First-principles data

## C1 Ge1 O4 (Cc, #9)
MACE-MPA-0 (machine-learned potential) results
volume: 13.1 Å³/atom

## RuSe2 (ruthenium diselenide) (Pnnm, #58), on the lattice of FeSe2
PBE results
GH: 93.53 GPa
VRH Young's modulus: 245.3 GPa
isotropic Poisson ratio (VRH): 0.311
longitudinal sound velocity vl (polycrystalline): 6.348 km/s
isotropic aggregate VS: 3.323 km/s

## N8 Si1 Zr5 (I-4, #82)
PBE results
remark: doubtful: it includes the strain energy of another functional's geometry
formation energy per atom: -1.25 eV/atom

## Al2 La1 Lu1 O6 (P-3m1, #164)
SevenNet-l3i5 (machine-learned potential) results
volume: 12.5 Å³/atom

## Nb3 Pt1 Si4 (Pm, #6)
MACE-MPA-0 (machine-learned potential) results
lowest Γ-point phonon frequency excluding acoustic modes (imaginary reported as negative): 66.81 cm-1

## F1 H1 Zr2 (P-4m2, #115), at 6 GPa
PBE results
mean density of states in a window of roughly ±0.2 eV centred on EF: 0.439 states/eV per atom
⟨vF⟩: 3.375 10⁵ m/s

## ordered W0.5Mo0.5 (R-3m, #166)
PBE results
ρ_calc: 14.20 g cm⁻³
avg. NN distance rNN: 2.725 Å
a: 2.995 Å
c: 12.64 Å
minimum nearest-neighbour distance for W: 2.725 Å

## AlAgCu2 (P-3m1)
EAM (force field) results
elastic constant C44: 20.19 GPa
isotropic Poisson ratio (VRH): 0.383
longitudinal sound velocity vl (polycrystalline): 4.205 km/s
isotropic aggregate VS: 1.834 km/s
θD^el: 252.0 K

## ordered Hf0.5Zr0.5O2 (P-4m2, #115), +0.8% uniaxial strain along [110]
PBE results
volume: 11.4 Å³/atom

## TaNb2N3 (C2/m), at 2.5 GPa
revPBE results
mean density of states in a window of roughly ±0.4 eV centred on EF: 0.415 states/eV per atom

## Bi1 Sb3 Sn2 Te8 (Cm, #8), +1.5% biaxial strain in the (100) plane
rev-vdW-DF2 results
volume: 33.4 Å³/atom

## Fe3 In1 O6 (R3, #146)
r2SCAN results
net spin moment: 0.50 Bohr magnetons per atom

## Ba1 Br1 I1 (F-43m, #216), at 4 GPa
GW (G₀W₀@PBEsol) results
theoretical lowest direct bandgap: 5.753 eV
observed: Ba1 Br1 I1 (Pnma) at ambient pressure: band gap = 5.58 eV (measured exciton peak)

## Cd6 Se5 Te1 (Cm, #8), +0.8% biaxial strain in the (100) plane
LDA results
remark: doubtful: the gap is so narrow that the bands may be inverted
me*: 0.04 mₑ

## Nb1 O8 Ti3 (P2/m, #10), +2% biaxial strain in the (010) plane, other dimensions held
MACE-MPA-0 (machine-learned potential) results
strain-induced change in total energy: 9.291 meV per atom
average in-plane normal stress (+ tensile, − compressive): 5.957 GPa

## In1 Lu1 N2 (P3m1, #156)
PBE results
remark: doubtful
mh* (harmonic average over directions): 1.545 mₑ